Calculated properties

ZrCa₂O₄ in No. 55, Ca interstitial (Caᵢ), in the growth that favours it most; r2SCAN with HSE06 band edges (remark: further charges may be stable); E_f(q = +1, EF = E_VBM): 0.01 eV
In₃Cu₂PtLa₃ in No. 189; r2SCAN meta-GGA; La-site field-gradient asymmetry parameter: 0.17; electric field gradient (EFG) Vzz at platinum nuclei: -4.73 ×10²¹ V/m²; Pt-site field-gradient asymmetry parameter: 0.00
AlSr₂ in No. 139; r2SCAN meta-GGA; Sr 4d PDOS at EF (states/eV/Sr atom): 0.33; Al 3p PDOS at EF (states/eV/Al atom): 0.43
Sn₆Fe₆Lu in No. 191; r2SCAN+SOC; orbital magnetic moment of iron with spins along c: 0.081 Bohr magnetons; Fe orbital moment for magnetization along the a axis: 0.082 Bohr magnetons
Pb₂MnAlO₈B₂ in No. 14; r2SCAN+SOC; magneto-crystalline anisotropy energy density K_MCA: 0.13 MJ/m³; anisotropy energy E_ani: 0.14 meV per magnetic atom; anisotropy field: 1.2 T; κ (magnetic hardness): 1.48; theoretical maximum energy product: 15 kJ/m³
Y2IrGe in P21/m, 193Ir Mössbauer spectrum; r2SCAN meta-GGA; Mössbauer quadrupole splitting of iridium: 5.83 mm/s; electric field gradient (EFG) Vzz at iridium nuclei: 36.3 ×10²¹ V/m²; Ir-site field-gradient asymmetry parameter: 0.51
IrY₃Te₂ in No. 71; r2SCAN+rVV10; shortest Y–Ir distance: 2.73 Å; shortest Y–Te distance: 3.08 Å
PtLa₆Cl₁₁ in No. 12; r2SCAN+rVV10; mean atomic volume: 28 A^3/atom
MnNaK₂Cl₆ in No. 87; r2SCAN+U+rVV10 shifted to the HSE06 gap; direct absorption coefficient at 589 nm: 8.0 per μm
Ba2In4GaAl3 in P-4m2; r2SCAN meta-GGA; universal anisotropy: 0.17
ZnIr₂Rh in No. 12, iridium-193 Mössbauer spectra; r2SCAN meta-GGA; Mössbauer quadrupole splitting of iridium: 1.06 mm/s; electric field gradient (EFG) Vzz at iridium nuclei: 6.47 ×10²¹ V/m²; Ir-site field-gradient asymmetry parameter: 0.63
Bi₄Te₃Se₃ in No. 160; r2SCAN+SOC (remark: The undoped crystal's own electrons and holes change the coefficient by 10 μV/K or more up to 10¹⁹ per cm³ at 300 K, up to 10²⁰ at 600 K and up to 10²⁰ at 900 K, and the second set's often at heavier doping and lower temperature too. Those values hang on the gap, and on giving electrons and holes the same relaxation time. r2SCAN usually makes a gap too narrow. HSE06 gives these bands a gap of 0.17 eV); Sa (undoped, 300 K): 35 μV/K; Sa (undoped, 600 K): 2 μV/K; Sa (undoped, 900 K): -26 μV/K; Seebeck coefficient Sc of the undoped material at 300 K: 346 μV/K; Seebeck coefficient Sc of the undoped material at 600 K: 312 μV/K; Seebeck coefficient Sc of the undoped material at 900 K: 263 μV/K
Sn₆Fe₆Sc in No. 191; r2SCAN+SOC; magneto-crystalline anisotropy energy density K_MCA: -1.40 MJ/m³; anisotropy energy E_ani: -0.32 meV per magnetic atom
NpTm₃Rb₃S₈ in No. 166; r2SCAN+rVV10 (remark: 4f levels left out); DFT+SOC formation energy: -2.109 eV atom⁻¹
MoAg₂O₄ in No. 227, on the r2SCAN structure; G0W0@r2SCAN, plus r2SCAN's shift by spin-orbit coupling; theoretical smallest direct gap: 3.84 eV; vs measured: optical gap 3.38 eV (the highest of five samples, the lowest being 3.30 eV, at an unstated temperature, by diffuse reflectance, on a powder)
Zn₄MgO₅ in No. 156, hole-type charge carriers; r2SCAN+SOC; highest power factor normalised by the relaxation time at 300 K: 4.8 ×10¹⁰ W/(m K² s); highest power factor normalised by the relaxation time at 600 K: 17 ×10¹⁰ W/(m K² s); highest power factor normalised by the relaxation time at 900 K: 32 ×10¹⁰ W/(m K² s)
Sr2CoO4 in Pmmn; HSE06 hybrid DFT; theoretical band gap: 0.0 eV
GeₓIr₁₋ₓO₂ (x = 0.5) in No. 136, disordered solid solution; r2SCAN meta-GGA; E_form: -1.3 eV atom⁻¹
PaBi₃Na₃Te₈ in No. 166; r2SCAN+rVV10; Bader partial charge averaged over Na sites: 0.85 e; Bader partial charge averaged over Bi sites: 0.90 e; Bader partial charge averaged over Pa sites: 1.92 e; Bader partial charge averaged over Te sites: -0.89 e
As₂TeSe₂ in No. 12, Te monovacancy (VTe); DD-RSH-CAM (remark: further charges may be stable; From another starting structure this defect rearranged the whole cell, so a lower form exists, its energies are upper limits, and its levels may be wrong. But that is only a suspicion, since that run was in the first supercell, whose crystal had moved, and may have been on another site); ε(2+/0) − Ev: 0.47 eV; Ec − ε(2+/0): 0.43 eV
NpBa₂Cs₃S₆ in No. 12; r2SCAN+rVV10 shifted to the HSE06 gap; RI at 589 nm (close to the ab-plane normal): 2.22; refractive index n at 4° from [100] (λ = 589 nm): 2.32
AuPt₃Sc₄ in No. 166, gold-197 Mössbauer spectra; r2SCAN meta-GGA; Mössbauer quadrupole splitting of gold: -0.05 mm/s; electric field gradient (EFG) Vzz at gold nuclei: -0.47 ×10²¹ V/m²; Au-site field-gradient asymmetry parameter: 0.00
BiCdK₂H in No. 11; r2SCAN+rVV10 shifted to the HSE06 gap; theoretical onset–gap separation (E_onset − E_gap): 0.17 eV; direct absorption coefficient at 589 nm: 16 per μm
Pd₂RhFe in No. 99; r2SCAN+SOC; orbital magnetic moment of iron with spins along c: 0.066 Bohr magnetons; orbital magnetic moment of rhodium with spins along c: 0.068 Bohr magnetons; Fe orbital moment for magnetization along the a axis: 0.056 Bohr magnetons; Rh orbital moment for magnetization along the a axis: 0.070 Bohr magnetons